First-principles data

Experiment gives SrSi2 (P4132) a volume of 23.26 Å³/atom (diffraction). With PBE, we obtain for alpha-strontium disilicide a volume of 23.4 Å³ per atom.
With PET-MAD-S 1.6 (machine-learned potential), we obtain for Ru2 W1 [Fd-3m, cubic] a volume of 14.7 Å³ per atom.
With PET-OMAD-S (machine-learned potential), we obtain for HfTiS4 [Cmmm] (+4.5% biaxial strain in the (001) plane) a volume of 21.6 Å³ per atom.
Experiment gives LiNi2Sn (Fm-3m) a volume of 13.25 Å³/atom (diffraction). Calculations on LiNi2Sn [Fm-3m] with r2SCAN yield a volume of 13.1 Å³ per atom.
With MACE-MPA-0 (machine-learned potential), we obtain for C1 Si3 Y5 [P6₃/mcm, hexagonal] (ε_[1-100] = +2.4%, uniaxial) a volume of 22.3 Å³ per atom.
With PBE, we obtain for GeSiCSn [P3m1] a volume of 19.0 Å³ per atom.
As measured, Ti (P63/mmc) has a volume of 17.64 Å³/atom (diffraction). With PBE, we obtain for Ti (titanium) [P6/mmm, hexagonal] a volume of 17.2 Å³ per atom.
With EAM (force field), we obtain for Co1 Fe1 Ni1 Pt1 [Pmm2, orthorhombic] (ε_[010] = -1.6%, uniaxial) a volume of 11.7 Å³ per atom.
Calculations on Mn1 Se1 Te1 Zn1 [R-3m, rhombohedral] (ferromagnetic (10-10) planes stacked antiferromagnetically) with PBEsol yield a volume of 21.0 Å³ per atom.
In experiments on unstrained GaP (F-43m), the volume is 20.24 Å³/atom (diffraction). With MACE-MPA-0 (machine-learned potential), we obtain for GaP (gallium phosphide) [R-3m, rhombohedral] ((0001)-plane biaxial strain: +2.4%) a volume of 21.4 Å³ per atom.
With SevenNet-0+D3(BJ) (machine-learned potential), we obtain for Al1 Na3 Se1 Si1 [Ima2, orthorhombic] a volume of 24.0 Å³ per atom.
Calculations on As1 Mg3 P1 [Pmm2, orthorhombic] ((010)-plane biaxial strain: +3%) with LDA yield a volume of 23.6 Å³ per atom.
Calculations on Co1 Mn2 Ni1 [Pmmm, orthorhombic] with PBEsol yield a volume of 10.6 Å³ per atom.
Experimentally, Cu1 In2 O4 (I4/mmm) has a volume of 13.51 Å³/atom (diffraction). Calculations on Cu1 In2 O4 [I4/mmm, tetragonal] with PBEsol yield a volume of 11.5 Å³ per atom.
With MACE-MPA-0 (machine-learned potential), we obtain for Co2 Ni1 Pt1 [C2/m, monoclinic] a volume of 12.4 Å³ per atom.
With PBE+D3(BJ), we obtain for Bi2Sb2S3Te3 [Cm] (-0.75% uniaxial strain along [010]) a volume of 28.6 Å³ per atom.